| compound | space group | system | method | remark | result | experiment |
|---|---|---|---|---|---|---|
| Hf₃O₂Zr₃ | P321, trigonal | m/n superlattice, m = 1, n = 1 | DFT-PBEsol | - | computed band gap 0.0 eV | - |
| K2PtSe2 | Immm | - | DFT-PBE | - | formation energy -0.9 eV/atom | - |
| BiSbSe2Te | - | sheet, two layers, turned 180°, Se over Te | r2SCAN+D3(BJ) | - | computed band gap 0.9 eV | - |
| LaThZn₄ | Pmmm, orthorhombic | m/n superlattice, m = 1, n = 1 | MACE-MPA-0 (machine-learned potential) | - | volume 22 Å³/atom | - |
| TiMoSe2S2 | P-6m2 | 2 + 2 superlattice | r2SCAN+rVV10 | - | density of states within about 0.4 eV of the Fermi level 0.178 states/eV per atom | - |
| SnSe2 | - | sheet, two layers, parallel, Se over Sn | PBE+D3(BJ) | - | ionization energy 5.9 eV | - |
| AlS₂Se₂V | Pm, monoclinic | m/n superlattice, m = 1, n = 1 | PBE+D3(BJ) | - | density 4.371 g/cm³; mean distance to the nearest neighbour 2.374 Å; lattice constant a 5.762 Å; lattice constant b 3.287 Å; lattice constant c 6.017 Å; β of the conventional cell 90.56 ° | - |
| InSe | - | sheet, two layers, turned 180°, Se over In | hybrid DFT (HSE06) | - | ionization energy 6.1 eV | - |
| AsGaInP | Pmm2, orthorhombic | - | DFT-PBEsol | - | volume 24 Å³/atom | - |
| manganese phosphide | Pnma, orthorhombic | - | PET-OMat-S (machine-learned potential) | - | volume 12 Å³/atom | volume = 12.34 Å³/atom (diffraction) |
| Ag2TaNbO6 | R32 | 2 + 2 superlattice | DFT-PBEsol | - | formation energy -2.0 eV/atom | - |
| PbTl2GeTe2 | - | sheet, two layers, turned 180°, Te over Pb | optB88-vdW | - | density of states within about 0.2 eV of the Fermi level 0.129 states/eV per atom; binding energy of the two layers 0.332 J/m² | - |
| Ga₂SSe | - | freestanding sheet, 2L, θ = 180°, S-over-hollow registry | HSE06@PBE | doubtful | ionization energy 5.8 eV | - |
| lead(II) bromide | - | freestanding sheet, bilayer, 180° twist, Br above subsurface Br | r2SCAN+rVV10 | - | electron affinity 4.2 eV | - |
| IrNi₃ | R-3m, rhombohedral | - | DFT-PBE | - | lattice constant a 2.613 Å; lattice constant c 24.65 Å; density 12.58 g/cm³; mean distance to the nearest neighbour 2.520 Å; mean distance from Ni to its 12 nearest neighbours 2.572 Å | - |
| In₂SSe | - | freestanding sheet, parallel-stacked bilayer with Se in the hollow position | HSE06@PBE | - | computed band gap 1.9 eV | - |
| L21 Co₂MnTi | - | - | DFT-PBE | - | lattice constant a 5.839 Å; density 7.364 g/cm³; mean distance to the nearest neighbour 2.528 Å; mean distance from Ti to its 8 nearest neighbours 2.528 Å | - |
| MgO₂Zn | Pmc2₁, orthorhombic | - | DFT-PBE | doubtful | hole mass (harmonic mean over directions) 0.900 m_e | - |
| Ni2Pt2GeSi3 | Pm | 1 + 1 superlattice | DFT-PBE | - | volume 14 Å³/atom | - |
| AlB₂InSb₄ | P-4m2, tetragonal | m/n superlattice, m = 1, n = 1 | MACE-MPA-0 (machine-learned potential) | doubtful: it relaxed to a cell whose proportions differ from the given one's by over 8% | bulk modulus 62 GPa | - |
| SeTeW | - | freestanding sheet, two monolayers in the same orientation, tellurium above tungsten | LDA (VWN) | - | computed smallest direct gap 0.842 eV | - |
| BaO₆SnSrZr | Pmmm, orthorhombic | m/n superlattice, m = 1, n = 1 | MACE-MPA-0+D3(BJ) (machine-learned potential) | - | formation energy -3.0 eV/atom | - |
| As₂PPd₄SbSr₂ | P4mm, tetragonal | m/n superlattice, m = 1, n = 1 | DFT-PBE | - | density 7.241 g/cm³; mean distance to the nearest neighbour 2.700 Å; lattice constant a 4.427 Å; lattice constant c 10.57 Å; mean distance from Sb to its 5 nearest neighbours 2.696 Å; mean distance from P to its 5 nearest neighbours 2.485 Å | - |
| Bi2SeTe2 | - | sheet, two layers, parallel, Te over Se | rev-vdW-DF2 | - | lattice constant a 4.306 Å; mean distance to the nearest neighbour 3.034 Å; height between the outermost atoms 18.62 Å; spacing of the two layers' centres 11.15 Å | - |
| Al₂AsIn₂P₂Sb | Pmm2, orthorhombic | m/n superlattice, m = 1, n = 1 | DFT-PBEsol | - | bulk modulus 65 GPa | - |
| AlAsNSb | P3m1, trigonal | - | MACE-MPA-0 (machine-learned potential) | - | bulk modulus 70 GPa | - |
| Cr2Se2Te | - | sheet | r2SCAN+rVV10 | - | largest spin moment on one atom 3.239 μB | - |
| Ga₂SeTe | - | freestanding sheet | SevenNet-0 (machine-learned potential) | doubtful: it includes the strain energy of another functional's geometry | formation energy -0.5 eV/atom | - |
| Cd₃S₂Se₂Te₂Zn₃ | Pc, monoclinic | m/n superlattice, m = 2, n = 2 | DFT-PBE | - | mean distance from Zn to its 4 nearest neighbours 2.527 Å; mean distance from Cd to its 4 nearest neighbours 2.696 Å | - |
| Ce₂I₂Te | - | freestanding sheet, two monolayers in the same orientation, iodine above cerium | PBE+D3(BJ) | - | density of states within about 0.2 eV of the Fermi level 2.598 states/eV per atom; spin polarisation near the Fermi level 80.93 %; largest spin moment on one atom 1.036 μB; binding energy of the two layers 0.261 J/m² | - |
| BrClNi | - | freestanding sheet, bilayer, 180° twist, Cl on top of Cl | PBE+D3(BJ) | - | net magnetic moment 0.7 μB/atom | - |
| CHf₂N₃Zr₂ | Cm, monoclinic | m/n superlattice, m = 4, n = 4 | PET-OMAD-S (machine-learned potential) | - | shear modulus (Hill average) 150.5 GPa; Young's modulus (Hill average) 373.9 GPa; Poisson's ratio (Hill average) 0.242; longitudinal speed of sound in a polycrystal 6.509 km/s; transverse speed of sound in a polycrystal 3.796 km/s; elastic Debye temperature 550.7 K | - |